Simulation summary

* MgCdSnGeO6 (R3): PBE+D3(BJ) hole mass (harmonic mean over directions) 2.034 m_e
* Ge4STeSe2 (Pm): r2SCAN+rVV10 hole mass (harmonic mean over directions) 0.574 m_e
* SnGe2N4 (P21/m): PBEsol (remark: doubtful) hole mass (harmonic mean over directions) 4.479 m_e
* monoclinic Sr₂Al₃InS₈ (Pm): WC hole mass (harmonic mean over directions) 0.916 m_e
* monoclinic AlBN₂ (Cm): PBEsol (remark: doubtful) hole mass (harmonic mean over directions) 0.943 m_e
* monoclinic Li₃Ga₂AlS₆ (C2/m): PBEsol (remark: doubtful) hole mass (harmonic mean over directions) 0.576 m_e
* monoclinic Pb₂SnGeCl₈ (Pm): revTPSS hole mass (harmonic mean over directions) 2.401 m_e
* orthorhombic Sn₃ZnO₄ (Pmm2): r2SCAN+D3(BJ) hole mass (harmonic mean over directions) 0.531 m_e
* orthorhombic La₂YNbO₇ (Ama2): WC hole mass (harmonic mean over directions) 1.677 m_e
* 3R-WS2 (R3m): r2SCAN+D3(BJ) hole mass (harmonic mean over directions) 0.639 m_e [measured: WS2 (single layer, P63/mmc): hole mass = 0.4 m_e (monolayer, film, 110 K, ARPES)]
* rhombohedral La₂GaAlO₆ (R-3): PBE+D3(BJ) (remark: doubtful) hole mass (harmonic mean over directions) 1.243 m_e
* monoclinic Sc₃Al₂GaN₆ (C2/m): PBEsol hole mass (harmonic mean over directions) 0.271 m_e, shear modulus (Hill average) 162.2 GPa, Young's modulus (Hill average) 390.0 GPa, highest zone-centre vibration of the computed cell 669.0 cm⁻¹, energy of mixing from ScAlN2 and ScGaN2 in the P4/mmm structure -0.275 meV/atom
* triclinic Mg₃Cd₅Zn₂S₆Se₄ (P1): PBEsol hole mass (harmonic mean over directions) 0.650 m_e, energy of mixing from Cd4ZnS3Se2 and Mg4ZnS3Se2 in the Imm2 structure -2.276 meV/atom
* cubic Cs₂MnH₆ (Fm-3m): revPBE hole mass (harmonic mean over directions) 1.871 m_e, largest spin moment on one atom 3.017 μB
* rhombohedral WSSe (R3m): LAK hole mass (harmonic mean over directions) 0.636 m_e
* monoclinic Sc₂TaNbO₈ (Cm): PBE (remark: doubtful) hole mass (harmonic mean over directions) 1.593 m_e
* monoclinic Hf₂Sn₂S₃Se₅ (Cm): r2SCAN+rVV10 (remark: doubtful) hole mass (harmonic mean over directions) 0.628 m_e
* orthorhombic Bi₄O₄TeSe (Cmmm): r²SCAN hole mass (harmonic mean over directions) 0.431 m_e, energy of mixing from Bi2O2Se and Bi2O2Te in the I4/mmm structure 7.941 meV/atom
* Sn₂Pt₂Se₅S₃, two-dimensional structure: PBEsol hole mass (harmonic mean over directions) 0.398 m_e, energy of mixing from SnPtS4 and SnPtSe4 as such sheets 12.17 meV/atom
* monoclinic Sn₂S₃Se (Pm), two-dimensional structure, 3 layers: PBE+D3(BJ) hole mass (harmonic mean over directions) 0.486 m_e
* ScYAlN3 (Cc): PBE (remark: doubtful) hole mass (harmonic mean over directions) 1.423 m_e
* orthorhombic In₂AlP₂Sb (Imm2): r²SCAN hole mass (harmonic mean over directions) 0.176 m_e
* trigonal In₂SeS (P3m1): PBE+D3(BJ) hole mass (harmonic mean over directions) 0.174 m_e
* tetragonal SiS₂ (silicon disulfide) (P4₂/nmc), two-dimensional structure, 1 layer: RPBE+D3 hole mass (harmonic mean over directions) 0.645 m_e